Computed values

According to PET-OMAD-S (machine-learned potential), niningerite (MgS) (at a pressure of 15 GPa) has a bulk modulus of 160 GPa. In experiments on MgS (Fm-3m), the bulk modulus is 78.9 GPa (powder, high-pressure equation of state).
According to PET-OMAD-S (machine-learned potential), LiF (space group Fm$\bar{3}$m) has a bulk modulus of 86 GPa. In the lab, it shows a bulk modulus of 67.1 GPa (NaCl structure, 298 K, adiabatic).
At the DFT (PBEsol) level, AlGaP$_2$ (space group R3m) shows a bulk modulus of 86 GPa.
According to PET-OMAD-S (machine-learned potential), ReFe$_3$Ti$_4$ (space group Im$\bar{3}$m) has a bulk modulus of 193 GPa.
At the PET-OMAD-S (machine-learned potential) level, NbTaVC$_3$ (space group I4mm) shows a bulk modulus of 287 GPa.
According to DFT (PBEsol), Mo2NbCN2 (space group P3m1) has a bulk modulus of 358 GPa.
At the PET-OMAD-S (machine-learned potential) level, RbLaO2 (space group R-3m) shows a bulk modulus of 89 GPa.
At the DFT (PBEsol) level, AuRhMg$_2$ (space group P4/mmm) shows a bulk modulus of 116 GPa.
At the DFT (PBEsol) level, tetragonal KHF$_2$ (at a pressure of 4 GPa) shows a bulk modulus of 50 GPa. When KHF2 (I4/mcm) at ambient pressure is measured, the bulk modulus is 25.1 GPa (powder).
According to DFT (PBE), CuAu-ordered GaInSb$_2$ (space group P$\bar{4}$m2) has a bulk modulus of 41 GPa.
According to DFT (PBEsol), HfTa3C4 (space group Pm-3m) has a bulk modulus of 324 GPa.
At the DFT (PBEsol) level, Ga3NAs2 (space group I-4m2) shows a bulk modulus of 90 GPa.
According to PET-OMAD-S (machine-learned potential), Mg$_5$Na (space group P$\bar{6}$2m) has a bulk modulus of 29 GPa.
According to DFT (PBEsol), BeZnSeTe (space group R3m) (-1% biaxial strain in the (0001) plane) has a bulk modulus of 67 GPa.
At the PET-OMAD-S (machine-learned potential) level, fcc Au (at a pressure of 3 GPa) shows a bulk modulus of 177 GPa. Measurements on Au (fcc, Fm-3m) at ambient pressure find a bulk modulus of 180 GPa.
According to DFT (PBEsol), BiMg$_3$As (space group C2/m) has a bulk modulus of 45 GPa.
According to DFT (PBEsol), ZnTe (space group P6$_3$/mmc) has a bulk modulus of 64 GPa. As measured, ZnTe (cubic ZnS type, F-43m) has a bulk modulus of 51 GPa (mean cation polyhedral modulus, equals crystal's by symmetry).
According to PET-OMat-S (machine-learned potential), ZnAl2O4 spinel (space group Fd-3m) has a bulk modulus of 190 GPa. In experiments on it, the bulk modulus is 208.5 GPa (gahnite, adiabatic, Brillouin scattering).
At the PET-OMAD-S (machine-learned potential) level, Zn$_2$SO (space group P$\bar{4}$m2) shows a bulk modulus of 101 GPa.
At the DFT (PBEsol) level, HAlO$_2$ (space group Pmn2$_1$) (ε$_{biax}$ = +3% in the (001) plane) shows a bulk modulus of 144 GPa. In experiments on unstrained HAlO2 (Pmn21), the bulk modulus is 152 GPa (powder, static compression).
According to DFT (PBEsol), antifluorite Li$_2$Te (space group Fm$\bar{3}$m) has a bulk modulus of 27 GPa.
According to PET-OMat-S (machine-learned potential), MoTaC2 (space group P-3m1) has a bulk modulus of 295 GPa.
At the PET-OMat-S (machine-learned potential) level, TaVMoC2 (space group R3m) shows a bulk modulus of 256 GPa.
According to DFT (PBEsol), B3 BeTe (ε$_{biax}$ = -1.6% in the (001) plane) has a bulk modulus of 66 GPa. When unstrained BeTe (zinc blende (B3), F-43m) is measured, the bulk modulus is 66.8 GPa (powder, 300 K).
At the DFT (r2SCAN) level, SnCuPdSb (space group P3m1) shows a bulk modulus of 101 GPa.
At the DFT (PBEsol) level, ZnMgO$_2$ (space group Cm) shows a bulk modulus of 133 GPa.
At the PET-OMAD-S (machine-learned potential) level, CdMgSe$_2$ (space group R$\bar{3}$m) shows a bulk modulus of 66 GPa.
At the EAM (force field) level, AlCuAu$_2$ (space group I$\bar{4}$m2) (remark: doubtful: it relaxed to a cell whose proportions differ from the given one's by over 8%) shows a bulk modulus of 131 GPa.
According to PET-OMat-S (machine-learned potential), HfRuPdSi2 (space group I-4m2) has a bulk modulus of 181 GPa.
According to DFT (PBEsol), InScN$_2$ (space group P$\bar{4}$m2) has a bulk modulus of 141 GPa.
At the PET-OMat-S (machine-learned potential) level, GaAl2P2Sb (space group P3m1) shows a bulk modulus of 65 GPa.
According to PET-OMAD-S (machine-learned potential), AuIn2 (space group Fm-3m) has a bulk modulus of 68 GPa.